Calculated properties

Within r²SCAN, OsRuFe2P8 in C2/m (remark: without LO-TO splitting) is found to have an ω_max(Γ) of 505 cm⁻¹.

Within PBEsol, geikielite (magnesium metatitanate) (-2.4% uniaxial strain parallel to [1-100]) (remark: without LO-TO splitting) is found to have an ω_max(Γ) of 712 cm⁻¹. When unstrained MgTiO3 (R-3) is measured, the highest zone-centre phonon is 714 cm⁻¹ (powder, 293 K, Raman spectroscopy).

Within MACE-MPA-0 (machine-learned potential), antiperovskite La3InO in Pm-3m (at 1.5 GPa) (remark: without LO-TO splitting) is found to have an ω_max(Γ) of 256 cm⁻¹.

Hf2Ti2SSe7 in P3m1 (+2% biaxial strain in the (0001) plane) was studied in r2SCAN+D3(BJ) (remark: without LO-TO splitting), where its ω_max(Γ) equals 310 cm⁻¹.

BaCu2O2 in I41/amd was studied in PET-OMat-S (machine-learned potential) (remark: without LO-TO splitting), where its ω_max(Γ) equals 594 cm⁻¹.

Within HSE06, damiaoite (PtIn2) (shear strain of +4.5% between the [110] and [001] directions) (remark: without LO-TO splitting) is found to have an ω_max(Γ) of 144 cm⁻¹.

Hf2ZrN in #65 was studied in HSE06 (remark: without LO-TO splitting), where its ω_max(Γ) equals 633 cm⁻¹.

iridarsenite (IrAs2) in P21/c was studied in r²SCAN (remark: without LO-TO splitting), where its ω_max(Γ) equals 319 cm⁻¹.

Within PET-OMat-S (machine-learned potential), Pd3Ga2B in #25 (remark: without LO-TO splitting) is found to have an ω_max(Γ) of 386 cm⁻¹.

ordered In0.5Al0.5Bi in #115 was studied in r²SCAN (remark: without LO-TO splitting), where its ω_max(Γ) equals 293 cm⁻¹.

Within rVV10, alpha-O in C2/m (at 4.5 GPa) (remark: without LO-TO splitting) is found to have an ω_max(Γ) of 1505 cm⁻¹.

Within PBEsol, NbRh2 in Cmmm (remark: without LO-TO splitting) is found to have an ω_max(Γ) of 242 cm⁻¹.

Within r²SCAN, LaPt2Al in R-3m (remark: without LO-TO splitting) is found to have an ω_max(Γ) of 314 cm⁻¹.

Within PET-MAD-S 1.6+D3(BJ) (machine-learned potential), InAl4As4P in #160 (remark: without LO-TO splitting) is found to have an ω_max(Γ) of 444 cm⁻¹.

HfZrAg2Cu2Al2 in #115 was studied in PET-OMAD-S (machine-learned potential) (remark: without LO-TO splitting), where its ω_max(Γ) equals 262 cm⁻¹.

HgMg3Se3Te in #156 ((11-20)-plane biaxial strain: +2.4%, cell clamped out of plane) was studied in PBEsol (remark: without LO-TO splitting), where its ω_max(Γ) equals 273 cm⁻¹.

Within MACE-MPA-0 (machine-learned potential), Nb2Ir3 in #71 (remark: without LO-TO splitting) is found to have an ω_max(Γ) of 191 cm⁻¹.

CaAl2Te4 in #125 (+1% (001) biaxial strain) was studied in PBEsol (remark: without LO-TO splitting), where its ω_max(Γ) equals 362 cm⁻¹.

BeHg2Te3 in Cmc21 was studied in PBEsol (remark: without LO-TO splitting), where its ω_max(Γ) equals 448 cm⁻¹.

Within PBEsol, Pb4CGe3 in #115 (+1.5% (001) biaxial strain) (remark: without LO-TO splitting) is found to have an ω_max(Γ) of 359 cm⁻¹.

Sr2NaLaIr in #123 was studied in HISS (remark: without LO-TO splitting), where its ω_max(Γ) equals 139 cm⁻¹.

Hf2Ti3VN6 in #164 was studied in PBEsol (remark: without LO-TO splitting), where its ω_max(Γ) equals 590 cm⁻¹.

C40 vanadium disilicide (-1% (11-20) biaxial strain) was studied in HSE06 (remark: without LO-TO splitting), where its ω_max(Γ) equals 467 cm⁻¹.

Ir2PtNi in #119 (-0.75% (001) biaxial strain) was studied in PBEsol (remark: without LO-TO splitting), where its ω_max(Γ) equals 227 cm⁻¹.

AlP in P42/mnm (-1.5% uniaxial strain along [001]) was studied in PBEsol (remark: without LO-TO splitting), where its ω_max(Γ) equals 466 cm⁻¹.

AgZn2 in #164 (same cell size and shape as PtZn2) was studied in HSE06 (remark: without LO-TO splitting), where its ω_max(Γ) equals 213 cm⁻¹.

CaZnGeSe4 in I-4 was studied in PBEsol (remark: without LO-TO splitting), where its ω_max(Γ) equals 284 cm⁻¹.

Within r²SCAN, potassium azide (KN3) in #166 (remark: without LO-TO splitting) is found to have an ω_max(Γ) of 2226 cm⁻¹. In the lab, KN3 (I4/mcm) shows a highest zone-centre phonon of 2002 cm⁻¹ (infrared).

Within r²SCAN, Pb2Fe2OS2F2 in #139 ((001)-plane biaxial strain: -3%, cell clamped out of plane) (remark: doubtful: the run may have ended in a false, metastable or unconverged electronic or spin state; without LO-TO splitting) is found to have an ω_max(Γ) of 636 cm⁻¹.

La2Pd2SnAs in #187 was studied in PET-OMAD-S (machine-learned potential) (remark: without LO-TO splitting), where its ω_max(Γ) equals 208 cm⁻¹.

Zr2V2CN3 in #65 was studied in PET-OMat-S (machine-learned potential) (remark: without LO-TO splitting), where its ω_max(Γ) equals 709 cm⁻¹.

GaAlS2Se in Cm was studied in PET-OMAD-S (machine-learned potential) (remark: without LO-TO splitting), where its ω_max(Γ) equals 483 cm⁻¹.